First-principles data

When GaScZnO4 in P2_1/m is calculated with HSE06 hybrid DFT, the theoretical Eg is 4.14 eV.

When the point defect N_i in Ta2Ba4O9 in P6_3/m is calculated with r2SCAN meta-GGA, the change in total magnetic moment of the cell on adding one N atom is 1 μB.

When Pd5Ge (011) in C2/m is calculated with RPBE, the γ_surf is 1.09 J/m².

When Sn2NiEr3 (101) in Pnma is calculated with RPBE, the O adsorption energy (RPBE) is -3.48 eV, the CO adsorption energy using the revised PBE functional of Hammer, Hansen and Nørskov is -2.56 eV and the ΔE_O* − ΔE_CO* from RPBE is -0.92 eV.

When Ga10Ge2O19 in P1 is calculated with r2SCAN meta-GGA, the formation enthalpy is -1.98 eV per atom.

We ran r2SCAN meta-GGA on Sn2PtHf6 in P-62m (remark: −2.83 eV on another face) and found that its energy of fluorine adsorption with the regularized-restored SCAN (r²SCAN) functional is -3.138 eV.

We ran HSE06 hybrid DFT on Sn15Ni16GeO48 in R3 and found that its V/N is 11.0 Å³ per atom.

We ran HSE06 hybrid DFT on Zn3WN4 in Pmn21 and found that its theoretical lowest direct bandgap is 4.08 eV and its theoretical band gap in the presence of spin-orbit coupling is 3.88 eV. Experimentally, it has a band gap of 4.0 eV (powder, diffuse reflectance).

When SnMgCu2Te4 (112) in I-42m is calculated with r2SCAN meta-GGA (remark: may be polar), the γ_surf is 0.38 J/m².

We ran r2SCAN meta-GGA on VTiB4 (10-13) in P6/mmm and found that its electron work function is 4.27 eV.

We ran HSE06 hybrid DFT on In2ZnGeN4 in I-42m and found that its hole Fermi surface complexity factor (HSE06) is 2.3, its smallest eigenvalue of the HSE06 hole effective mass tensor is 0.93 m_e, its maximum effective mass of holes over all directions with the HSE06 hybrid functional is 0.96 m_e, its minimum vertical separation between the two highest valence bands near the VBM (HSE06) is 0.01 eV, its assured HSE06 complexity factor for holes is 2.3 and its assured valence-band density of states effective mass at the HSE06 level is 1.63 m_e.

We ran HSE06 hybrid DFT on WSc16Pt15O56 in R-3m and found that its theoretical Eg is 0.85 eV.